Calculated properties

HSE06+D3(BJ) gives 4H-SnS2 in P63mc (-3.6% uniaxial strain along [11-20], other dimensions held) a theoretical band gap of 1.91 eV. In experiments on unstrained SnS2 (4-layer polytype, P63mc), the band gap is 2.22 eV (optical absorption).
HSE06 predicts that Li4CuNBrCl in Imm2 has a theoretical smallest direct gap of 2.422 eV.
PET-OMat-S (machine-learned potential) predicts that AsPdSc in #62 has a volume of 17.3 Å³ per atom.
HSE12s predicts that AgIn₂PSe₂ in #119 has a theoretical smallest direct gap of 0.971 eV.